Simulation summary

Within DFT-PBEsol, Se substituting for As (site 2 of 3) in Ga5P2As3 (Cm) (1 in 9) is found to have a theoretical widest gap near the Fermi level of 0.425 eV and a theoretical gap between filled and empty levels of 0.000 eV. In experiments on undoped GaAs0.6P0.4 (alloy, F-43m), the band gap is 1.91 eV (300 K).
Within DFT-PBEsol, MnP2O6 (P-31m) is found to have a theoretical widest gap near the Fermi level of 2.012 eV and a theoretical gap between filled and empty levels of 2.012 eV.
Within DFT-PBEsol, a neutral germanium-on-zirconium antisite (GeZr) in scheelite ZrGeO₄ (24-atom host supercell) is found to have a theoretical widest gap near the Fermi level of 1.927 eV and a theoretical gap between filled and empty levels of 1.927 eV.
A neutral Zn-on-Cd antisite (next to 3 Se and 1 Te) in Cd2Zn3SeTe4 (Cm) (30-atom cell) was studied in DFT (LDA), where its theoretical widest gap near the Fermi level equals 0.376 eV and its theoretical gap between filled and empty levels equals 0.376 eV.
Within DFT-PBEsol, a neutral Na vacancy in NaCaHSiO4 (P21) (32-atom cell) is found to have a theoretical widest gap near the Fermi level of 4.588 eV and a theoretical gap between filled and empty levels of 0.000 eV.
Within DFT-r2SCAN, O substituting for N (site 1 of 3) in Sc3In2N5 (C2/m) (1 in 15) is found to have a theoretical widest gap near the Fermi level of 1.938 eV and a theoretical gap between filled and empty levels of 0.000 eV.
Within HSE06@PBE, a neutral oxygen vacancy (VO) (site 2 of 4) in SnGeSi₂O₈ (C2, monoclinic) (24-atom host supercell) is found to have a theoretical widest gap near the Fermi level of 4.837 eV and a theoretical gap between filled and empty levels of 4.837 eV.
Within AM05, Cl substituting for O (next to 1 Si) in HfSn2SiO8 (Cmmm) (1 in 16) is found to have a theoretical widest gap near the Fermi level of 1.297 eV and a theoretical gap between filled and empty levels of 0.000 eV.